As measured, Cu2O (Pn-3m) has a highest zone-centre phonon of 605 cm⁻¹ (cuprite, single crystal, infrared reflectance with Kramers-Kronig transformation). According to DFT-PBEsol, cuprite cuprous oxide (remark: without LO-TO splitting) has a highest optical phonon frequency at Γ of 656 cm⁻¹.

According to DFT-PBE, sulvanite-type Cu3TaS4 (space group P-43m) has a V/N of 21.6 Å3/atom.

According to DFT-PBEsol, Ga4EuCsH4 (space group No. 10) has a unit-cell edge length a of 5.133 Å, a lattice constant b of 4.309 Å, a unit cell dimension c of 7.682 Å, a ρ of 5.548 g/cc, an average distance from each atom to its closest neighbor of 1.869 Å and a cell angle beta (conventional cell) of 90.08 °.

At the DFT (LDA) level, MoW3O12 (space group No. 123) (-1% biaxial strain in the (110) plane) shows an εzz (z normal to the (110) plane) of 0.801 %.

According to DFT-r2SCAN, Ga3In3PAs5 (space group No. 25) (+0.75% uniaxial strain along [001]) has a longest center-to-vertex distance in the Ga coordination polyhedron of 2.494 Å and a mean transverse normal strain of -0.249 %.

At the DFT-r2SCAN level, YScIn2N4 (space group Cm) (-2% biaxial strain in the (100) plane) shows a longest center-to-vertex distance in the N coordination polyhedron of 2.381 Å and an εzz (z normal to the (100) plane) of 1.043 %.

At the DFT-PBEsol level, InScY2N4 (space group No. 10) (-2.4% biaxial strain in the (001) plane, other dimensions held) (remark: without LO-TO splitting) shows a highest optical phonon frequency at Γ of 609 cm⁻¹.

According to MACE-MPA-0 (machine-learned potential), LaAgO3 (space group P63cm) (remark: doubtful) has a wavenumber of the lowest-lying optical phonon at the Brillouin zone centre (negative if imaginary) of -180.8 cm⁻¹.